DFT (LDA) run on Y2Ge2O7 (C2/m), -1% biaxial strain in the (001) plane finished: volume per atom = 13.3 Å³ per atom; vs expt.: unstrained Y2Ge2O7 (P43212): volume = 13.01 Å³/atom (295 K, diffraction)
DFT-PBEsol run on Ir2LaBaGe2 (P4mm) finished: volume per atom = 22.9 Å³ per atom